First-principles data

Q: What does HSE06@PBE give for the (10-10) surface of Ge3Si [P63mc] (7.0 Å film, hydrogen-capped)?
A: The valence band maximum below the vacuum level is 4.9 eV.

Task: estimate the r²SCAN result for a N atom occupying a Se lattice site (N<sub>Se</sub>) in CrNiSe<sub>2</sub> [P-3m1] (1-in-18 replacement).
Answer: near-Fermi-level density of states (DOS, window half-width ≈ 0.4 eV) 0.351 states/eV per atom, spin polarisation of the electronic states near the Fermi level 82.18 %, cell spin magnetic moment 17.04 μB and maximum site-projected spin moment 2.940 μB

Task: estimate the GGA-PBE result for the (100) surface plane of WGeSi [I4mm] (8.2 Å thick).
Answer: E<sub>vac</sub> − E<sub>F</sub> 4.8 eV

Q: What does HSE06@PBE give for a neutral Li interstitial in Hf3ZrO8 [I-42m] (24-atom cell)?
A: The calculated largest gap near E<sub>F</sub> is 4.784 eV, the calculated energy of the lowest unoccupied state relative to the highest occupied state is 0.786 eV, the cell spin magnetic moment is 0.999 μB and the maximum site-projected spin moment is 0.160 μB.

Task: estimate the GGA-PBEsol result for a sheet of VCl3.
Answer: mean 2D Young's modulus 23.50 N/m and maximum site-projected spin moment 1.885 μB

Q: What does PBE+D3(BJ) give for the (110) surface of AlN [Fm-3m] (5.7 Å film)?
A: The surface energy is 3.7 J/m2.

Q: What does GGA-PBEsol give for CuInW<sub>2</sub>O<sub>8</sub> [C2/c]?
A: The average volume per atom is 11 Å^3/atom.
Experiment gives it a volume of 11.68 Å³/atom (diffraction).

Q: What does HSE06@PBE give for InGaAl2N4(11-20) surface [#156] (film thickness 4.9 Å)?
A: The calculated energy band gap is 2.1 eV.

Task: estimate the GGA-PBE result for K<sub>2</sub>PbSiTe<sub>4</sub> [C2/m].
Answer: formation energy -0.4 eV/atom

Task: estimate the PET-OMat-S (machine-learned potential) result for the (001) surface of β-Sn [I41/amd] (11.1 Å film).
Answer: surface energy 0.4 J/m2
When Sn (I41/amd) is measured, the mean surface energy is 0.685 J/m² (at the melting point).

Task: estimate the GGA-PBEsol result for the (010) surface of ZrTiSi4 [Pmmn] (3.6 Å film) (remark: doubtful).
Answer: near-Fermi-level density of states (DOS, window half-width ≈ 0.2 eV) 0.432 states/eV per atom

Q: What does GGA-PBEsol give for the (100) surface plane of Y<sub>2</sub>Pd<sub>2</sub>Pb [P4/mbm] (11.6 Å thick)?
A: The surface energy is 1.3 J/m2.

Task: estimate the DFT-LDA result for an In atom occupying a Si lattice site (In<sub>Si</sub>) (site 2 of 2) in NiSi<sub>3</sub>P<sub>4</sub> [I-42m] (1-in-12 replacement).
Answer: calculated energy of the lowest unoccupied state relative to the highest occupied state 0.000 eV

Q: What does GGA-PBE give for a neutral missing Ir atom (Va<sub>Ir</sub>) (site 1 of 2) in VIr<sub>3</sub> [I4/mmm] (Ir-rich environment, 32 atoms per supercell) (remark: doubtful: it includes the strain energy of another functional's geometry)?
A: The formation energy E<sub>f</sub> is 2.7 eV.

Q: What does r²SCAN give for a neutral H interstitial (H<sub>i</sub>) in β′-MoO<sub>3</sub> [P2<sub>1</sub>/c] (Mo-rich environment, 32 atoms per supercell)?
A: The formation energy E<sub>f</sub> is -0.6 eV.

Task: estimate the HSE06@PBE result for the (110) surface of zinc-blende BP [F-43m] (6.4 Å film).
Answer: E<sub>vac</sub> − E<sub>CBM</sub> 4.8 eV